Calculated properties

Y2RuCoZn (space group Imm2) / DFT (r2SCAN) / volume 18.9 Å³/atom
Hf4PtPd (space group P4/mmm), uniaxially strained by -1.2% along [001] / hybrid DFT (HSE06) / volume 19.4 Å³/atom
Ti4Co7Ni (space group P2/m), at 20 GPa / CHGNet 0.3.0 (machine-learned potential) / volume 11.2 Å³/atom
Ta2S5 (space group C2/c) / DFT (r2SCAN) / volume 21.9 Å³/atom
V4NbGe4 (space group I4/m) / r2SCAN+SOC / volume 15.3 Å³/atom
Ba2Mg3In (space group R-3m) / DFT (r2SCAN) / volume 32.7 Å³/atom
Mg2Zn2SeS3 (space group C2) / BEEF-vdW / volume 22.7 Å³/atom
MgBe2ZnS4 (space group P-42m), (001)-plane biaxial strain: +2% / rSCAN / volume 17.9 Å³/atom
SnGeSeTe (space group Pm) / DFT (LDA) / volume 26.8 Å³/atom
LaCuSnS3 (space group P21/m), (001)-plane biaxial strain: +2% / DFT (r2SCAN) (remark: doubtful: it relaxed to a cell whose proportions differ from the given one's by over 8%) / volume 25.0 Å³/atom
CaLa2Mg (space group P4/mmm) / DFT (PBEsol) / volume 33.6 Å³/atom
Hf3Co6AlIn2 (space group Immm) / DFT (r2SCAN) / volume 14.5 Å³/atom
TiAs (space group P63/mmc), +4.5% uniaxial strain along [11-20] / hybrid DFT (HSE06) / volume 17.2 Å³/atom
Zr2InS (space group R3m) / DFT (r2SCAN) / volume 20.8 Å³/atom
φ-AgIn2 (space group I4/mcm) / TM / volume 21.6 Å³/atom [measured: volume 22.17 Å³/atom (diffraction)]
Na2PbOTe (space group P4/mmm) / DFT (PBEsol) / volume 21.7 Å³/atom
L10 MnNi (space group P4/mmm) / HISS / volume 13.0 Å³/atom [measured: volume 11.89 Å³/atom (diffraction)]
CaCd3O4 (space group Pmmm) / HSEsol / volume 12.8 Å³/atom
HgB2C8N8 (space group P-3m1), (0001)-plane biaxial strain: +3% / PET-MAD-S 1.6+D3(BJ) (machine-learned potential) / volume 17.5 Å³/atom
TiWP2 (space group P-3m1) / PBEsol+SOC / volume 14.4 Å³/atom
ordered WSe1.25Te0.75 (space group P3m1) / rVV10 / volume 23.2 Å³/atom
RbKAgP (space group P21/m) / DFT (r2SCAN) / volume 29.7 Å³/atom
BaCaI4 (space group Cmmm) / DFT (r2SCAN) / volume 49.6 Å³/atom
Hg2Zn2S3Se (space group R3m) / Stillinger-Weber (force field) / volume 23.3 Å³/atom
Hf3Ga5 (space group Pmmm) / DFT (LDA) / volume 16.7 Å³/atom
Nb6VZn (space group I4/mmm) / DFT (r2SCAN) / volume 17.0 Å³/atom
In3Al3PSb5 (space group P3m1) / MACE-MPA-0 (machine-learned potential) / volume 31.3 Å³/atom
InAl3SbAs3 (space group Pm) / DFT (r2SCAN) / volume 25.8 Å³/atom
ZrTaNb2N4 (space group Pmm2) / DFT (r2SCAN) / volume 10.9 Å³/atom
Ca2Pd3Ge (space group R-3m) / DFT (LDA) / volume 17.6 Å³/atom
TiS2 (space group P63mc), (0001)-plane biaxial strain: +2.4% / HSE06+D3(BJ) / volume 19.0 Å³/atom [measured: unstrained TiS2 (C2/m): volume 39.12 Å³/atom (diffraction)]
Sr2CaSnTe3Se (space group Pm) / DFT (PBEsol) / volume 32.4 Å³/atom